DFT results

When Pb2Zn3Se3Te2 (R3m) is calculated with DFT-r2SCAN (remark: without LO-TO splitting), the highest optical phonon frequency at Γ is 201 cm-1.
We ran PET-OMAD-S (machine-learned potential) on LaRu2Cu2C (P4/mmm) (remark: without LO-TO splitting) and found that its highest optical phonon frequency at Γ is 479 cm-1.
When Mg2IrCu3 (R-3m) is calculated with DFT-HSE06 (remark: without LO-TO splitting), the highest optical phonon frequency at Γ is 319 cm-1.
We ran DFT-PBEsol on Ca2MgAsSb (Cmc21) (at 6 GPa) (remark: without LO-TO splitting) and found that its highest optical phonon frequency at Γ is 324 cm-1.
We ran BEEF-vdW on Ni2AuSn (Fm-3m) (remark: without LO-TO splitting) and found that its highest optical phonon frequency at Γ is 182 cm-1.
When TaPd2Al (P4/mmm) (-1% biaxial strain in the (001) plane) is calculated with PET-OMat-S (machine-learned potential) (remark: without LO-TO splitting), the highest optical phonon frequency at Γ is 283 cm-1.
We ran DFT-PBEsol on ScAgSSe (Cm) (remark: without LO-TO splitting) and found that its highest optical phonon frequency at Γ is 300 cm-1.
When ordered Si0.4375Ge0.5625 (P3m1) (+0.8% uniaxial strain along [0001]) is calculated with Tersoff (force field) (remark: without LO-TO splitting), the highest optical phonon frequency at Γ is 501 cm-1.
We ran AM05 on cubic MnZrF6 (Fm-3m) (remark: without LO-TO splitting) and found that its highest optical phonon frequency at Γ is 636 cm-1.
We ran DFT-r2SCAN on Al7P4Sb3 (R3m) (on the lattice of Ga7P4Sb3) (remark: without LO-TO splitting) and found that its highest optical phonon frequency at Γ is 464 cm-1.
We ran WC on BaLuO6Br (P312) (remark: without LO-TO splitting) and found that its highest optical phonon frequency at Γ is 574 cm-1.
We ran DFT-PBEsol on HfAgZn (P4/nmm) (remark: without LO-TO splitting) and found that its highest optical phonon frequency at Γ is 175 cm-1.
We ran DFT-PBEsol on GeZr2O6 (Cm) (on the lattice of HfZr2O6) (remark: without LO-TO splitting) and found that its highest optical phonon frequency at Γ is 691 cm-1.
We ran MACE-MPA-0 (machine-learned potential) on BaIrRhO6 (P312) (remark: without LO-TO splitting) and found that its highest optical phonon frequency at Γ is 600 cm-1.
When Fe3Ge (Fm-3m) (+2.4% uniaxial strain along [111]) is calculated with DFT-r2SCAN (remark: without LO-TO splitting), the highest optical phonon frequency at Γ is 285 cm-1.
In the lab, unstrained SrCuO2 (Cmcm) shows a highest zone-centre phonon of 580 cm⁻¹ (single crystal, polarized far-infrared reflectivity fit). We ran optPBE-vdW on infinite-layer SrCuO2 (+0.8% biaxial strain in the (001) plane) (remark: without LO-TO splitting) and found that its highest optical phonon frequency at Γ is 455 cm-1.
We ran DFT-PBEsol on SrCaPt3Zn (R3m) (at 15 GPa) (remark: without LO-TO splitting) and found that its highest optical phonon frequency at Γ is 292 cm-1.
We ran DFT-PBEsol on AsNO (P32) (remark: without LO-TO splitting) and found that its highest optical phonon frequency at Γ is 968 cm-1.
When In2BaCl2Br2 (C2/m) is calculated with rVV10 (remark: without LO-TO splitting), the highest optical phonon frequency at Γ is 172 cm-1.
We ran DFT-HSE06 on CoAl2 (Fm-3m) (remark: without LO-TO splitting) and found that its highest optical phonon frequency at Γ is 334 cm-1.
When AuCuF6 (R-3) is calculated with DFT-r2SCAN (remark: without LO-TO splitting), the highest optical phonon frequency at Γ is 556 cm-1.
When AgCuAsO4 (I-4) (+3% shear strain between [100] and [001]) is calculated with DFT-r2SCAN (remark: without LO-TO splitting), the highest optical phonon frequency at Γ is 791 cm-1.
We ran rVV10 on TaWSe3Te (P3m1) (+4.5% shear strain between [0001] and [1-100]) (remark: without LO-TO splitting) and found that its highest optical phonon frequency at Γ is 273 cm-1.
We ran DFT-PBEsol on WTa2 (P-1) (remark: without LO-TO splitting) and found that its highest optical phonon frequency at Γ is 187 cm-1.